Simulation summary

formula	symmetry	system	experiment	functional	remark	calculated band gap [eV]
rutile GeO2	P42/mnm, No. 136	-	band gap 4.68 eV (rutile, 10 K, optical absorption)	GW (G0W0 from PBEsol)	-	3.09
cubic ZrMg2	Fd-3m, No. 227	on the lattice of CeMg2	-	GGA-PBE	-	0.00
GeTaVS6	-	two-dimensional crystal, on the lattice of SnTaVS6	-	WC	-	0.31
YGaN2	P3m1	-	-	GGA-PBE	-	0.98
WReO6	P4/mmm	+3% uniaxial strain along [001]	-	LAK	-	0.00
ordered W0.5Mo0.5O3	-	two-dimensional crystal, -2% biaxial strain in its plane	-	LDA	doubtful: the gap is so narrow that the bands may be crossed or inverted	0.02
rutile (TiO2)	-	+0.5% biaxial strain in the (001) plane	unstrained TiO2 (rutile, P42/mnm): band gap 3.0 eV (direct)	GW (G0W0 from PBEsol)	-	3.27
cubic Zn3Ru2	P4132, No. 213	-	-	LDA	-	0.00
monoclinic ordered Ge0.75Si0.25O2	P2, No. 3	-	-	HSE06@PBE	-	3.84
tetragonal rutile SnO2	-	+1.6% biaxial strain in the (001) plane	unstrained SnO2 (rutile, P42/mnm): band gap 3.59 eV	revTPSS	-	0.88
orthorhombic LiNbO3	Amm2, No. 38	-	LiNbO3 (ferroelectric, congruent, R3c): optical gap 3.94 eV (UV-VIS absorption)	PBE0@PBE	-	5.00
monoclinic Nb3MoSi8	P2/m, No. 10	-	-	LAK	-	0.00